Simulation summary

CdSnAsSb (space group Cc), +2% uniaxial strain along [001], other dimensions held
functional: mBJ
remark: doubtful: the gap is so narrow that the bands may be crossed or inverted
calculated min. direct gap: 0.059 eV

TaO2 (space group I41/a), +3% shear strain between [110] and [001]
functional: HSE
calculated min. direct gap: 1.549 eV
strain energy Es: 3.449 meV atom⁻¹
shearing stress: 3.159 GPa
experimental value: TaO2 (P42/mnm): band gap 0.3 eV (film, spectroscopic ellipsometry)

Ag2PdHg2Cl8 (space group #12)
functional: HSE
calculated min. direct gap: 2.599 eV
reciprocal of the direction-averaged inverse hole effective mass: 0.950 mₑ

Ba3Sc2Cu2O5S2 (space group #139), +1% (110) biaxial strain
functional: r²SCAN
calculated min. direct gap: 2.021 eV
experimental value: unstrained Ba3Sc2Cu2O5S2 (I4/mmm): band gap 3.24 eV (powder, diffuse reflectance)

YGa3Al2N6 (space group #21)
functional: HSE
calculated min. direct gap: 3.757 eV

C4H7BrINSe2 (space group #9), lattice fixed to that of C4H7BrINS2
functional: ωB97X
calculated min. direct gap: 8.011 eV

α-LiNbWO6
functional: MS2
calculated min. direct gap: 2.720 eV

MgCl2, 2D form
functional: HSE
calculated min. direct gap: 7.487 eV
reciprocal of the direction-averaged inverse hole effective mass: 0.958 mₑ

InAl4BN6 (space group #8)
functional: MN15
calculated min. direct gap: 5.498 eV
median ħω of optical transitions: 11.70 eV

Li2CdTe2 (space group #11)
functional: GW (G0W0 from HSE06)
calculated min. direct gap: 1.743 eV

Na2LaYS4 (space group #119)
functional: HSE
calculated min. direct gap: 3.235 eV

Al5Sb3Te3 (space group Pmm2), +0.5% biaxial strain in the (001) plane
functional: HSE
calculated min. direct gap: 1.583 eV
strain energy Es: 0.331 meV atom⁻¹
average in-plane normal stress (+ tensile, − compressive): 0.347 GPa